DFT results

Q: What does rev-vdW-DF2 give for Br2GeLa2 in R-3m (remark: doubtful)?
A: The hole effective mass (harmonic mean over directions) is 0.840 m_e.

Task: estimate the PBEsol result for Fe2Si2Zr in I4/mmm ((001)-plane biaxial strain: -1.2%).
Answer: ε_zz (z normal to the (001) plane) 1.294 %

Task: estimate the GW (G0W0@PBEsol) result for CaO2SeTi in P3m1.
Answer: calculated electronic band gap 1.90 eV

Task: estimate the CHGNet 0.3.0 (machine-learned potential) result for C2GeSi3 in Cc ((001)-plane biaxial strain: +2.4%).
Answer: average volume per atom 13.5 Å^3/atom

Q: What does GFN1-xTB (tight binding) give for zinc-blende indium(III) arsenide (-0.75% uniaxial deformation along [111])?
A: The average volume per atom is 28.1 Å^3/atom.
In experiments on unstrained InAs (F-43m), the volume is 27.79 Å³/atom (diffraction).

Q: What does rSCAN give for a nanosheet of IrNbS4?
A: The valence band maximum below the vacuum level is 5.41 eV.

Task: estimate the AM05 result for CoGePtSi in P21 (+2.4% uniaxial deformation along [100]).
Answer: DOS within ~0.2 eV of E_F 0.548 states/eV per atom

Task: estimate the PBE result for 3C-SiC in F-43m (remark: without LO-TO splitting).
Answer: top zone-centre optical mode 775 1/cm
Measurements on it find a highest zone-centre phonon of 797.5 cm⁻¹ (3C (zinc blende), 292 K, FTIR reflectance).

Q: What does HSE06 give for GeO4Si in P-3m1?
A: The calculated direct gap E_g,dir is 5.823 eV.

Task: estimate the PBEsol result for Cr2Au in I4/mmm (remark: doubtful).
Answer: formation enthalpy 0.31 eV per atom

Task: estimate the PBEsol result for CoRh in Cmmm.
Answer: DOS within ~0.2 eV of E_F 1.654 states/eV per atom, average Fermi velocity 3.081 10⁵ m/s, DOS spin polarization near E_F -47.52 % and maximum local spin moment 1.880 Bohr magnetons

Q: What does PBE0@PBE give for LiBiO3 in R-3?
A: The calculated electronic band gap is 3.33 eV.
As measured, LiBiO3 (Pccn) has an optical gap of 1.8 eV (diffuse reflectance).

Task: estimate the PBE result for C2TaZr in P4/mmm (+2.25% [001]/[110] shear strain).
Answer: DOS within ~0.2 eV of E_F 0.286 states/eV per atom, average Fermi velocity 7.402 10⁵ m/s, total energy per atom referenced to zero strain 3.287 meV/atom and shear component of the stress tensor 3.889 GPa

Task: estimate the rev-vdW-DF2 result for Ni in Fm-3m.
Answer: elastic stiffness coefficient c12 167.9 GPa, elastic stiffness coefficient c44 134.1 GPa, maximum local spin moment 0.642 Bohr magnetons, Hill-averaged Poisson ratio 0.298, longitudinal acoustic velocity (polycrystalline average) 6.072 km s⁻¹ and aggregate shear-wave velocity V_S 3.257 km s⁻¹
In experiments on it, the C12 is 151 GPa, the C44 is 118.5 GPa (298 K), the ordered moment is 0.62 μB (for Ni, neutron scattering), the Poisson's ratio is 0.3 (fcc), the longitudinal speed of sound is 5608 m/s (293 K, unmagnetised, soft) and the transverse speed of sound is 3000 m/s (298 K).

Task: estimate the PBE+D3(BJ) result for SeTeZr in P63mc.
Answer: average volume per atom 26.9 Å^3/atom

Task: estimate the AM05 result for Cd4S3Se in Amm2.
Answer: average volume per atom 25.5 Å^3/atom

Task: estimate the PBE0@PBE result for InGaAl2P4 in Pm (+4.5% shear strain between [001] and [100]).
Answer: calculated direct gap E_g,dir 2.851 eV

Task: estimate the r²SCAN result for In2N7Sc5 in C2/m (C2/m site ordering, fraction of unlike pairs = 48%).
Answer: formation enthalpy -1.52 eV per atom

Q: What does LDA give for Mg2O5Zn3 in Cm (+1.5% uniaxial deformation along [100])?
A: The maximum first-shell Zn–neighbour separation r_max is 1.964 Å and the mean strain normal to the load axis is -0.466 %.

Task: estimate the HSE06 result for Cu2GeO6Sn in R3 (P = 4 GPa).
Answer: maximum local spin moment 0.741 Bohr magnetons

Q: What does PBE give for GeSiV in F222?
A: The maximum first-shell Ge–neighbour separation r_max is 2.794 Å.

Q: What does PBEsol give for CNTi2 in P4/mmm (+1.6% uniaxial deformation along [100])?
A: The average volume per atom is 9.7 Å^3/atom.

Q: What does GFN1-xTB (tight binding) give for C7GeSi4 in P-6 (remark: doubtful: it relaxed to a cell whose proportions differ from the given one's by over 8%)?
A: The hole effective mass (harmonic mean over directions) is 0.621 m_e.

Task: estimate the PBE result for LaYAl2O6 in R32 (-2.4% biaxial strain in the (0001) plane) (remark: doubtful).
Answer: hole effective mass (harmonic mean over directions) 1.642 m_e

Q: What does r²SCAN give for HfTiRu2O8 in P2/m (+2.4% uniaxial strain along [100], other dimensions held) (remark: doubtful: the average over energy may be far from the value at the Fermi level itself, and can even change the other way)?
A: The DOS within ~0.4 eV of E_F is 0.636 states/eV per atom.

Q: What does SevenNet-0 (machine-learned potential) give for In2PAs in P3m1?
A: The modulus of rigidity (Hill average) is 22.29 GPa, the isotropic Young's modulus in the Voigt–Reuss–Hill (VRH) scheme is 58.22 GPa, the elastic stiffness coefficient c11 is 84.24 GPa, the elastic stiffness coefficient c12 is 36.22 GPa, the elastic stiffness coefficient c13 is 32.50 GPa and the elastic stiffness coefficient c33 is 79.37 GPa.

Task: estimate the PBE result for GaIn3Li4Se8 in R3m ((0001)-plane biaxial strain: -0.5%).
Answer: total energy per atom referenced to zero strain 0.381 meV/atom and average in-plane stress (σ_xx + σ_yy)/2 (tensile > 0) -0.383 GPa

Task: estimate the PBE result for orthorhombic barium iodide in Pnma ((001)-plane biaxial strain: +4.5%).
Answer: total energy per atom referenced to zero strain 13.63 meV/atom and average in-plane stress (σ_xx + σ_yy)/2 (tensile > 0) 1.022 GPa

Task: estimate the PET-OMat-S (machine-learned potential) result for Co8NbTaTi2 in R3m (P = 5 GPa).
Answer: average volume per atom 12.1 Å^3/atom

Q: What does PBE give for B2NP in R3m ((0001)-plane biaxial strain: -2%)?
A: The average volume per atom is 8.6 Å^3/atom.

Task: estimate the PBEsol result for InN2Sc in R-3m ((11-20) biaxial strain, ε_∥ = +3%, ε_⊥ = 0) (remark: without LO-TO splitting).
Answer: top zone-centre optical mode 537 1/cm

Q: What does MACE-MPA-0 (machine-learned potential) give for sodium lanthanum sulfide in R-3m (P = 4.5 GPa)?
A: The average volume per atom is 23.4 Å^3/atom.